DFT results

| Compound | Space group | System | Functional | Atomic volume [Å3/atom] | observed |
|---|---|---|---|---|---|
| Chevrel-phase Mo6InSe8 | - | (0001) in-plane biaxial strain of +1% | PBEsol | 20.7 | - |
| TaWAl4 | #65 | - | PBEsol | 15.6 | - |
| Ga2S2Te | #109 | - | r2SCAN+D3(BJ) | 25.3 | - |
| AsSc3SeTe5 | #8 | - | LDA | 24.1 | - |
| A15 V3Ge | - | (001) in-plane biaxial strain of -4.5% | PBEsol | 12.4 | unstrained V3Ge (Pm-3n): volume = 13.61 Å³/atom (diffraction) |
| K3MgFe2F9 | #65 | - | PBE+U | 14.2 | - |
| TaTi3Si4 | Pmmm | - | PBEsol | 14.5 | - |
| ZrCr4N5 | #166 | - | MACE-MPA-0 (machine-learned potential) | 9.5 | - |
| BaSrZrTiO6 | Pmm2 | +3% biaxial strain in the (001) plane | PBEsol | 13.9 | - |
| ordered Cs0.5Li0.5AuCl3 | #119 | at 3 GPa | SevenNet-0 (machine-learned potential) | 26.8 | - |
| LiMg14Hf | Amm2 | - | SevenNet-0 (machine-learned potential) | 22.4 | - |
| Sn3C2Ge | P3m1 | at 8 GPa | PET-OMAD-S (machine-learned potential) | 17.9 | - |